First-principles data

Compound & Space group & Case & measured & Method & Result \\
\hline
MgMn2C & P63/mmc & double counting: fixed, bands: pbesol, kelvin: 600 & - & PBEsol+DMFT at 600 K with a fixed double counting, paramagnetic & PM-state E_gap (DMFT) 0.0 eV; mass enhancement m*/m from DFT+DMFT 4.41; γ per formula unit (DMFT) 59.8 mJ/(mol K²); long-time local moment from DMFT 1.90 μB; instantaneous on-site magnetic moment m_inst (DMFT) 2.61 μB \\
orthorhombic Pt-Ni-In compound Pt₂NiIn & Cmcm & - & - & PBEsol+DMFT at 600 K with a fixed double counting, paramagnetic & PM-state E_gap (DMFT) 0.0 eV; mass enhancement m*/m from DFT+DMFT 1.80; γ per formula unit (DMFT) 18.1 mJ/(mol K²); largest unscreened (instantaneous) local moment along one axis within DMFT 1.04 μB; largest dynamically screened local magnetic moment along a single axis in the paramagnetic phase (DMFT) 0.40 μB \\
orthorhombic Y-Co-Cu compound YCo₂Cu₃ & Pmma & u: 7.8, j: 0.93, double counting: fixed, bands: r2scan, kelvin: 600 & - & r²SCAN+DMFT at 600 K with U = 7.8 eV, J = 0.93 eV and a fixed double counting, paramagnetic & PM-state E_gap (DMFT) 0.0 eV; largest dynamically screened local magnetic moment along a single axis in the paramagnetic phase (DMFT) 0.60 μB; largest unscreened (instantaneous) local moment along one axis within DMFT 1.47 μB \\
tetragonal zirconium rhodium tin antimonide Zr₁₀RhSnSb₄ & I422 & - & - & r²SCAN+DMFT at 600 K with a fixed double counting, paramagnetic & PM-state E_gap (DMFT) 0.0 eV; mass enhancement m*/m from DFT+DMFT 1.01; γ per formula unit (DMFT) 26.7 mJ/(mol K²); largest unscreened (instantaneous) local moment along one axis within DMFT 1.24 μB; largest dynamically screened local magnetic moment along a single axis in the paramagnetic phase (DMFT) 0.07 μB \\
cubic Fe-Pt-Cu compound FePt₆Cu & Fm3̄m & double counting: fixed, bands: r2scan, kelvin: 600 & - & r²SCAN+DMFT at 600 K with a fixed double counting, paramagnetic & PM-state E_gap (DMFT) 0.0 eV; largest dynamically screened local magnetic moment along a single axis in the paramagnetic phase (DMFT) 2.81 μB; largest unscreened (instantaneous) local moment along one axis within DMFT 2.99 μB \\
tetragonal iron palladium zinc arsenide FePd₂ZnAs & P4/nmm & double counting: fixed, bands: pbesol, kelvin: 600 & - & PBEsol+DMFT at 600 K with a fixed double counting, paramagnetic & PM-state E_gap (DMFT) 0.0 eV; mass enhancement m*/m from DFT+DMFT 2.45; γ per formula unit (DMFT) 15.2 mJ/(mol K²); largest dynamically screened local magnetic moment along a single axis in the paramagnetic phase (DMFT) 1.40 μB; largest unscreened (instantaneous) local moment along one axis within DMFT 2.22 μB \\
Co2TaAl & Fm-3m & u: 8.2, j: 0.1, double counting: fixed, bands: pbesol, kelvin: 600 & - & PBEsol+DMFT at 600 K with U = 8.2 eV, J = 0.1 eV and a fixed double counting, paramagnetic & PM-state E_gap (DMFT) 0.0 eV; mass enhancement m*/m from DFT+DMFT 1.40; γ per formula unit (DMFT) 14.6 mJ/(mol K²); largest dynamically screened local magnetic moment along a single axis in the paramagnetic phase (DMFT) 0.20 μB; largest unscreened (instantaneous) local moment along one axis within DMFT 1.30 μB \\
cubic Fe-Ga-Al compound Fe₃Ga₄Al₃ & Im3̄m & double counting: fixed, bands: pbesol, kelvin: 600 & - & PBEsol+DMFT at 600 K with a fixed double counting, paramagnetic & PM-state E_gap (DMFT) 0.0 eV; mass enhancement m*/m from DFT+DMFT 2.11; γ per formula unit (DMFT) 38.1 mJ/(mol K²); largest dynamically screened local magnetic moment along a single axis in the paramagnetic phase (DMFT) 0.94 μB; largest unscreened (instantaneous) local moment along one axis within DMFT 1.88 μB \\
tetragonal As1 Fe1 N1 Th1 & P4/nmm & double counting: following, bands: pbesol, kelvin: 600 & - & PBEsol+DMFT at 600 K, paramagnetic & PM-state E_gap (DMFT) 0.0 eV; long-time local moment from DMFT 2.86 μB; instantaneous on-site magnetic moment m_inst (DMFT) 3.08 μB \\
trigonal thallium titanium telluride TlTiTe₂ & P3̄m1 & double counting: fixed, kelvin: 600 & - & PBEsol+DMFT at 600 K with a fixed double counting, paramagnetic & PM-state E_gap (DMFT) 0.0 eV; mass enhancement m*/m from DFT+DMFT 1.50; γ per formula unit (DMFT) 12.0 mJ/(mol K²); largest dynamically screened local magnetic moment along a single axis in the paramagnetic phase (DMFT) 0.50 μB; largest unscreened (instantaneous) local moment along one axis within DMFT 1.65 μB \\
cubic perovskite SrFeO₃ & Pm3̄m & double counting: following, bands: r2scan, kelvin: 600 & SrFeO3 (Pm-3m): band gap 0.0 eV (film, ellipsometry) & r²SCAN+DMFT at 600 K, paramagnetic & PM-state E_gap (DMFT) 0.0 eV; long-time local moment from DMFT 2.70 μB; instantaneous on-site magnetic moment m_inst (DMFT) 2.98 μB \\
rhombohedral potassium niobium telluride KNbTe₂ & R3̄m & j: 0.1, double counting: fixed, bands: pbesol, kelvin: 600 & - & PBEsol+DMFT at 600 K with J = 0.1 eV and a fixed double counting, paramagnetic & PM-state E_gap (DMFT) 0.0 eV; mass enhancement m*/m from DFT+DMFT 1.27; γ per formula unit (DMFT) 6.8 mJ/(mol K²); largest dynamically screened local magnetic moment along a single axis in the paramagnetic phase (DMFT) 0.32 μB; largest unscreened (instantaneous) local moment along one axis within DMFT 1.68 μB \\
1T-NbS₂ & - & double counting: fixed, bands: r2scan, kelvin: 600 & NbS2 (P63/mmc): band gap 0 eV (a metal, no gap) & r²SCAN+DMFT at 600 K with a fixed double counting, paramagnetic & PM-state E_gap (DMFT) 0.0 eV; mass enhancement m*/m from DFT+DMFT 1.10; largest dynamically screened local magnetic moment along a single axis in the paramagnetic phase (DMFT) 0.15 μB; largest unscreened (instantaneous) local moment along one axis within DMFT 1.66 μB \\
tetragonal vanadium cobalt ruthenium silicide VCoRuSi & P4/nmm & double counting: fixed, bands: pbesol, kelvin: 600 & - & PBEsol+DMFT at 600 K with a fixed double counting, paramagnetic & PM-state E_gap (DMFT) 0.0 eV; mass enhancement m*/m from DFT+DMFT 1.77; γ per formula unit (DMFT) 24.0 mJ/(mol K²); largest dynamically screened local magnetic moment along a single axis in the paramagnetic phase (DMFT) 0.60 μB; largest unscreened (instantaneous) local moment along one axis within DMFT 1.84 μB \\
cubic Co-Pd-Zn compound CoPdZn₂ & Fm3̄m & double counting: fixed, bands: r2scan, kelvin: 600 & - & r²SCAN+DMFT at 600 K with a fixed double counting, paramagnetic & PM-state E_gap (DMFT) 0.0 eV; largest dynamically screened local magnetic moment along a single axis in the paramagnetic phase (DMFT) 0.30 μB; largest unscreened (instantaneous) local moment along one axis within DMFT 1.29 μB \\
orthorhombic Co4 Ge1 Si1 & Pmn2₁ & double counting: fixed, bands: pbesol, kelvin: 600 & - & PBEsol+DMFT at 600 K with a fixed double counting, paramagnetic & PM-state E_gap (DMFT) 0.0 eV; mass enhancement m*/m from DFT+DMFT 1.63; γ per formula unit (DMFT) 33.5 mJ/(mol K²); largest dynamically screened local magnetic moment along a single axis in the paramagnetic phase (DMFT) 0.33 μB; largest unscreened (instantaneous) local moment along one axis within DMFT 1.43 μB \\
orthorhombic Y-Mg-Co compound YMgCo₂ & Pmma & double counting: fixed, bands: pbesol, kelvin: 600 & - & PBEsol+DMFT at 600 K with a fixed double counting, paramagnetic & PM-state E_gap (DMFT) 0.0 eV; mass enhancement m*/m from DFT+DMFT 2.15; γ per formula unit (DMFT) 56.4 mJ/(mol K²); largest dynamically screened local magnetic moment along a single axis in the paramagnetic phase (DMFT) 0.79 μB; largest unscreened (instantaneous) local moment along one axis within DMFT 1.58 μB \\
Pd3Ge & I4/mcm & - & - & r²SCAN+DMFT at 600 K with a fixed double counting, paramagnetic & PM-state E_gap (DMFT) 0.0 eV; mass enhancement m*/m from DFT+DMFT 1.00; largest unscreened (instantaneous) local moment along one axis within DMFT 0.69 μB; largest dynamically screened local magnetic moment along a single axis in the paramagnetic phase (DMFT) 0.00 μB \\
orthorhombic strontium iron phosphide SrFe₅P₃ & Cmcm & double counting: fixed, bands: r2scan, kelvin: 600 & - & r²SCAN+DMFT at 600 K with a fixed double counting, paramagnetic & PM-state E_gap (DMFT) 0.0 eV; largest dynamically screened local magnetic moment along a single axis in the paramagnetic phase (DMFT) 1.35 μB; largest unscreened (instantaneous) local moment along one axis within DMFT 2.09 μB \\
orthorhombic vanadium ruthenium silicide VRu₃Si₂ & Cmcm & double counting: fixed, bands: r2scan, kelvin: 600 & - & r²SCAN+DMFT at 600 K with a fixed double counting, paramagnetic & PM-state E_gap (DMFT) 0.0 eV; largest dynamically screened local magnetic moment along a single axis in the paramagnetic phase (DMFT) 0.74 μB; largest unscreened (instantaneous) local moment along one axis within DMFT 1.90 μB \\
orthorhombic V-In-Sn compound V₉InSn₂ & Cmcm & - & - & PBEsol+DMFT at 600 K with a fixed double counting, paramagnetic & PM-state E_gap (DMFT) 0.0 eV; mass enhancement m*/m from DFT+DMFT 1.46; γ per formula unit (DMFT) 43.4 mJ/(mol K²); largest unscreened (instantaneous) local moment along one axis within DMFT 1.98 μB; largest dynamically screened local magnetic moment along a single axis in the paramagnetic phase (DMFT) 0.43 μB \\
tetragonal strontium cobalt palladium arsenide SrCoPdAs₂ & I4̄m2 & double counting: fixed, bands: r2scan, kelvin: 600 & - & r²SCAN+DMFT at 600 K with a fixed double counting, paramagnetic & PM-state E_gap (DMFT) 0.0 eV; largest dynamically screened local magnetic moment along a single axis in the paramagnetic phase (DMFT) 0.81 μB; largest unscreened (instantaneous) local moment along one axis within DMFT 1.59 μB \\
cubic iron telluride FeTe₂ & Pa3̄ & double counting: fixed, bands: pbesol, kelvin: 600 & FeTe2 (Pnnm): band gap 0.92 eV (thermal gap) & PBEsol+DMFT at 600 K with a fixed double counting, paramagnetic & PM-state E_gap (DMFT) 0.0 eV; mass enhancement m*/m from DFT+DMFT 4.39; γ per formula unit (DMFT) 36.8 mJ/(mol K²); largest dynamically screened local magnetic moment along a single axis in the paramagnetic phase (DMFT) 1.81 μB; largest unscreened (instantaneous) local moment along one axis within DMFT 2.29 μB \\
monoclinic Ni-Pd compound NiPd₅ & C2/m & u: 4.5, double counting: fixed, bands: pbesol, kelvin: 600 & - & PBEsol+DMFT at 600 K with U = 4.5 eV and a fixed double counting, paramagnetic & PM-state E_gap (DMFT) 0.0 eV; mass enhancement m*/m from DFT+DMFT 1.49; γ per formula unit (DMFT) 53.7 mJ/(mol K²); largest dynamically screened local magnetic moment along a single axis in the paramagnetic phase (DMFT) 0.65 μB; largest unscreened (instantaneous) local moment along one axis within DMFT 1.14 μB \\